DFT results

crystal; symmetry; case; functional; remark; result; observed
YSO; Cmce; -; SG4; doubtful; m_e* 0.51 m_e; -
CaF₂; Fm3̄m; Immm starting geometry; LDA; -; V/N 12.5 A^3/atom; volume 13.59 Å³/atom (diffraction)
LiMgTeI; R3m; -; LDA; -; V/N 31.7 A^3/atom; -
Cd₅STe₄; I4̄; -; PBEsol; -; V/N 32.0 A^3/atom; -
MgMo₂O₄; Fd3̄m; -; PET-OMAD-S (machine-learned potential); without LO-TO splitting; highest phonon wavenumber at q = 0 (without LO–TO splitting) 738 cm⁻¹; -
Sr₈BaLaZn₂; I4/mmm; -; WC; -; formation energy 0.02 eV atom⁻¹; -
Au6Zn2Cu; P-1; -; vdW-DF3-opt1; -; formation energy -0.13 eV atom⁻¹; -
Pb₂SnI₆; R3̄m; -; LDA; -; incompressibility 17 GPa; -
YAlSi2; P-3m1; -; SevenNet-l3i5 (machine-learned potential); -; formation energy -0.46 eV atom⁻¹; -
MgScSn₂; P4/mmm; -; MS-B86bl; -; DOS near E_F (about ±0.2 eV) 0.519 states/eV per atom; -
InAlO3; R3m; -; PBEsol; -; "single-crystal elastic constant C33 324.1 GPa; single-crystal elastic constant C44 105.3 GPa; Poisson's ratio (Hill) 0.304; longitudinal sound velocity v_l (polycrystalline) 7.389 km s⁻¹; polycrystalline shear wave velocity 3.919 km s⁻¹; Debye temperature from elastic constants 587.6 K"; -
PtS2Cl2; C2/m; +0.8% uniaxial strain along [010]; vdW-DF3-opt2; -; theoretical minimum direct band gap 0.879 eV; -